With hybrid DFT (HSE06), we obtain for TiPdAu [#107] (remark: without LO-TO splitting) a maximum zone-center phonon frequency (no LO-TO splitting) of 217 cm^-1.
Calculations on AgGa3As2Te2 [P-4m2] with PET-OMAD-S (machine-learned potential) (remark: without LO-TO splitting) yield a maximum zone-center phonon frequency (no LO-TO splitting) of 248 cm^-1.
Calculations on In5As4Sb [#160] (-1.5% uniaxial strain along [11-20]) with DFT (r2SCAN) (remark: without LO-TO splitting) yield a maximum zone-center phonon frequency (no LO-TO splitting) of 224 cm^-1.
With r2SCAN+D3(BJ), we obtain for 1T-PtS2 (+1.5% biaxial strain in the (10-10) plane) (remark: without LO-TO splitting) a maximum zone-center phonon frequency (no LO-TO splitting) of 342 cm^-1. Measurements on PtS2 (P-3m1) find a highest zone-centre phonon of 343 cm⁻¹ (film, Raman).
With r2SCAN+D3(BJ), we obtain for Bi4Te3 [#166] (remark: without LO-TO splitting) a maximum zone-center phonon frequency (no LO-TO splitting) of 141 cm^-1.
Calculations on VB2 [#166] (on the lattice of CrB2) with DFT (r2SCAN) (remark: without LO-TO splitting) yield a maximum zone-center phonon frequency (no LO-TO splitting) of 1041 cm^-1.
Calculations on RbCl2 [I4/mmm] (on the lattice of CsCl2) with DFT (r2SCAN) (remark: without LO-TO splitting) yield a maximum zone-center phonon frequency (no LO-TO splitting) of 368 cm^-1.
Calculations on MgCdO2 [#160] with DFT (r2SCAN) (remark: without LO-TO splitting) yield a maximum zone-center phonon frequency (no LO-TO splitting) of 567 cm^-1.
With r2SCAN+D3(BJ), we obtain for HfZr2S6 [#162] (remark: without LO-TO splitting) a maximum zone-center phonon frequency (no LO-TO splitting) of 329 cm^-1.
With hybrid DFT (HSE06), we obtain for ZrNbAlC [#187] (remark: without LO-TO splitting) a maximum zone-center phonon frequency (no LO-TO splitting) of 622 cm^-1.
Calculations on Ba2VO4 [#139] (+3% biaxial strain in the (100) plane) with MACE-MPA-0 (machine-learned potential) (remark: without LO-TO splitting) yield a maximum zone-center phonon frequency (no LO-TO splitting) of 422 cm^-1.
With DFT (PBEsol), we obtain for Ba2AgCuS4 [#12] (on the lattice of Sr2AgCuS4) (remark: without LO-TO splitting) a maximum zone-center phonon frequency (no LO-TO splitting) of 377 cm^-1.